Compound & Space group & Case & Functional & Remark & Result & measured \\
\hline
Pt-Ni compound Pt$_{3}$Ni$_{2}$ & P$\bar{1}$ & ferromagnetic (100) planes stacked antiferromagnetically & r²SCAN & - & average DOS within approximately ±0.2 eV of the Fermi level 1.087 states/eV per atom; maximum atom-resolved spin moment 0.946 μ_B; total energy minus that of the run with ferromagnetic starting moments 85.34 meV per Ni atom & - \\
Fe-Co-Ni compound FeCoNi$_{6}$ & Pmm2 & - & MACE-MPA-0 (machine-learned potential) & - & atomic volume 11 Å3/atom & - \\
copper titanium nitride CuTiN$_{2}$ & Pnma & - & rSCAN & doubtful: it includes the strain energy of another functional's geometry & heat of formation -0.8 eV/atom & - \\
scandium aluminum niobium oxide Sc$_{2}$AlNbO$_{7}$ & C2/m & C2/m configuration, 0% heteroatomic pairs & SCAN & doubtful: it includes the strain energy of another functional's geometry & heat of formation -3.3 eV/atom & - \\
Pt-Ni-Pb compound Pt$_{2}$Ni$_{3}$Pb$_{4}$ & P3m1 & - & r²SCAN & - & B$_{0}$ 113 GPa & - \\
K4IrS4 & C2/m & - & PBEsol & not the ground state & average DOS within approximately ±0.2 eV of the Fermi level 0.450 states/eV per atom; spin polarization near the Fermi level -86.74 %; shear modulus (VRH average) 10.07 GPa; aggregate Young's modulus Y (VRH) 26.09 GPa; maximum atom-resolved spin moment 1.206 μ_B; Poisson's ratio (Hill) 0.295 & - \\
SiTe$_{2}$ (silicon ditelluride) & Pa$\bar{3}$ & - & PBEsol & - & atomic volume 25 Å3/atom & - \\
Hf3AuCu2Zn3 & P-62m & - & TM & - & atomic volume 16 Å3/atom & - \\
Ga$_{3}$In$_{2}$As$_{4}$Sb & I$\bar{4}$m2 & - & r²SCAN & - & lattice parameter a 4.191 Å; cell parameter along the c axis 29.79 Å; ρ 5.462 g cm⁻³; mean distance to the closest neighbouring atom 2.547 Å; shortest Ga nearest-neighbour distance 2.492 Å; distance from gallium to the furthest atom in its first coordination sphere 2.499 Å & - \\
CH$_{4}$N$_{2}$S (thiocarbamide) & P2$_{1}$/c & - & HSE06+D3 & doubtful: two programs disagree under rVV10 & lattice parameter a 4.114 Å & a = 4.237, b = 7.145, c = 13.009 Å (300 K, synchrotron X-ray powder diffraction, on the paper's own axes) \\
CuAu-type NiPt & - & - & OFR2 & - & magnetic moment per atom 0.5 μB per atom & Ni0.5Pt0.5 (alloy, Fm-3m): saturation moment per atom = 0.22 μB (average moment per atom) \\
Pt4Cu3Ag2 & Imm2 & - & PET-OMat-S (machine-learned potential) & - & B$_{0}$ 164 GPa & - \\
copper gold bismuth telluride CuAuBi$_{2}$Te$_{6}$ & Cm & - & optB86b-vdW+U & - & theoretical smallest direct gap 0.225 eV & - \\
SrS$_{3}$ (strontium trisulfide) & Aea2 & +2.4% (001) biaxial strain & r²SCAN & doubtful: two programs disagree under PBEsol & effective mass of electrons 0.89 m₀ & - \\
InGa4AlAs6 & Pmm2 & - & vdW-DF & - & directionally averaged hole effective mass (harmonic mean) 0.106 m₀ & - \\
ordered Sc$_{0.75}$In$_{0.25}$N & C2/c & +3% (001) biaxial strain & MACE-MPA-0 (machine-learned potential) & - & atomic volume 12 Å3/atom & - \\
lanthanum aluminum oxide LaAlO & P4/nmm & +2% (001) biaxial strain & PET-OMat-S (machine-learned potential) & - & strain energy 5.611 meV atom⁻¹; mean in-plane stress (negative in compression) 1.909 GPa & - \\
Ag-Pd-Zn compound AgPd$_{2}$Zn & Fm$\bar{3}$m & - & PBEsol & doubtful & avg. Fermi velocity v$_{F}$ 8.991 10⁵ m/s & - \\
Zn$_{5}$HgSTe$_{3}$Se$_{2}$ & Pm & - & GLLB-SC & - & theoretical E$_{gap}$ 0.9 eV & - \\
strontium gold oxide SrAuO$_{2}$ & C2/m & -1.5% strain applied along the [010] axis & mBJ & - & directionally averaged hole effective mass (harmonic mean) 0.813 m₀ & - \\
Ba3Zn6Al3SiGe2 & C2 & - & PBEsol & - & heat of formation -0.3 eV/atom & - \\
Hf-Cr-Ir compound HfCrIr$_{6}$ & P4/mmm & - & PBEsol & - & B$_{0}$ 325 GPa & - \\
AlPSiS & P3m1 & - & PET-OMAD-S+D3(BJ) (machine-learned potential) & - & shear modulus (VRH average) 31.44 GPa; aggregate Young's modulus Y (VRH) 77.53 GPa; C11 136.4 GPa; C12 28.47 GPa; C13 20.60 GPa; C33 59.27 GPa & - \\
FeB-type manganese monoboride & - & +1.5% strain applied along the [010] axis & PET-OMat-S (machine-learned potential) & - & strain energy 2.934 meV atom⁻¹; uniaxial stress (tension positive) 7.575 GPa & - \\